Calculated properties

With DFT-PBEsol, we obtain for AlGaMo6 (space group Pm-3) a formation energy of -0.22 eV per atom.
With DFT-r2SCAN, we obtain for NbTiSr2O6 (space group I4/m) (uniaxially strained by -2% along [100]) a density of states within about 0.2 eV of the Fermi level of 0.219 states/eV per atom, an energy relative to the unstrained cell of 4.040 meV/atom and a uniaxial stress, positive in tension of -4.943 GPa.
With PBEsol+D3, we obtain for GaIn2P3 (space group I-4m2) ((001)-plane biaxial strain: -3%) a lowest optical phonon at the zone centre (negative if imaginary) of 55.02 cm⁻¹.
With DFT-PBE, we obtain for BiMn2CuTe4 (space group Cm) ((010)-plane biaxial strain: +1.5%) a volume of 33.3 Å³ per atom.
With DFT-PBEsol, we obtain for Se (selenium) (space group Pm-3m) a volume of 21.6 Å³ per atom. Experiment gives Se (P21/c) a volume of 30.28 Å³/atom (diffraction).
With PBE+U, we obtain for CrPd3Rb2O6 (space group R-3m) a volume of 17.7 Å³ per atom.
Calculations on half-Heusler SnAuLu with DFT-PBEsol yield a density of states within about 0.2 eV of the Fermi level of 0.075 states/eV per atom.
With rev-vdW-DF2, we obtain for SiSeI2 (space group C2/m) a mean distance from the I site to its first shell of neighbours of 2.784 Å.
With PBE+rVV10L, we obtain for a free-standing 2D crystal of SbVSe4 (same cell size and shape as SbNbSe4) a density of states within about 0.2 eV of the Fermi level of 0.622 states/eV per atom, a spin polarisation near the Fermi level of 40.19 % and a largest spin moment on one atom of 0.750 μB.
Calculations on TaScSe2Te2 (space group P3m1) (uniaxial ε_[11-20] = +2%, ε_⊥ = 0) with PBE+D3(BJ) (remark: doubtful: the k-mesh, or the interpolation on it, may be too coarse) yield a density of states within about 0.2 eV of the Fermi level of 0.649 states/eV per atom.
With DFT (LDA), we obtain for a sheet of GeSe (-1.5% biaxial strain in its plane) a lowest optical phonon at the zone centre (negative if imaginary) of 69.63 cm⁻¹.
With PET-OMAD-S (machine-learned potential), we obtain for InSc2Y3P6 (space group P3m1) an elastic constant C44 of 41.33 GPa, a Poisson's ratio (Hill average) of 0.287, a longitudinal speed of sound in a polycrystal of 5.774 km/s, a transverse speed of sound in a polycrystal of 3.155 km/s and an elastic Debye temperature of 382.8 K.
Calculations on Hg3CdBr8 (space group P-42m) with DFT (LDA) yield a calculated smallest direct gap of 1.270 eV.
Calculations on NiAl (nickel monoaluminide) (space group Pnma) with PW91 yield a formation energy of -0.58 eV per atom. Measurements on NiAl (Pm-3m) find a formation enthalpy of -28.1 kcal/mol, or -0.609 eV/atom (298 K).
Calculations on Al4GaSb5 (space group Imm2) ((100)-plane biaxial strain: +1.5%) with WC yield a calculated band gap of 0.80 eV. In experiments on Al0.8Ga0.2Sb (alloy, F-43m), the band gap is 1.49 eV (300 K, cast ingot, p-type 8.6e17 to 2.8e18 cm-3, optical).
Calculations on NiMnNa2O4 (space group I-4m2) (ε_biax = -2.4% in the (100) plane, all other strains zero) with PET-OMat-S (machine-learned potential) yield an energy relative to the unstrained cell of 9.622 meV/atom and a mean in-plane stress, positive in tension of -6.494 GPa.